Crystal & Symmetry & System & Method & Remark & Result & measured \\
\hline
Zr2TiN & Immm & - & r2SCAN & - & volume 16.9 Å³ per atom & - \\
WAlO4 & C2/m & sheared by +1.5% between the [100] and [010] axes & r2SCAN & without LO-TO splitting & highest zone-center phonon 895 cm⁻¹ & - \\
RbCd2BO3Cl2 & R32 & - & HISS & - & hole mass (harmonic mean over directions) 2.077 m_e; shear modulus (Hill average) 9.87 GPa; Young's modulus (Hill average) 26.14 GPa; elastic constant C11 62.49 GPa; elastic constant C12 23.82 GPa; elastic constant C13 15.41 GPa & - \\
BN & P-6m2 & - & r2SCAN+rVV10 & without LO-TO splitting & highest zone-center phonon 1375 cm⁻¹ & BN (hexagonal, AA' stacking, P63/mmc): highest zone-centre phonon = 1366 cm⁻¹ (Raman spectroscopy) \\
CaZn2As2 & P-3m1 & (0001) biaxial strain, ε = -1% & PBEsol & - & strain normal to the (0001) plane 0.566 % & - \\
NbNi2 & Fd-3m & - & LDA & - & formation energy -0.21 eV per atom & - \\
Ga2AlAsSb2 & P3m1 & under uniaxial strain of +0.75% in the [0001] direction & PBEsol & - & lowest optical phonon at the zone centre (negative if imaginary) 43.14 cm⁻¹ & - \\
Ca3PI3 & Pmm2 & - & TASK & - & hole mass (harmonic mean over directions) 1.574 m_e & - \\
B6P & R-3m & - & r2SCAN & - & volume 8.7 Å³ per atom & - \\
ZnCd3S2Se2 & Cm & - & vdW-DF2 & - & energy of mixing from Cd2SSe and Zn2SSe in the Cm structure 13.47 meV/atom & - \\
Lu4S4TeSe & C2/m & - & MGGAC & - & electron effective mass 0.42 electron masses & - \\
CdHg2BeS4 & Cm & - & HSE06 & - & calculated smallest direct gap 1.560 eV & - \\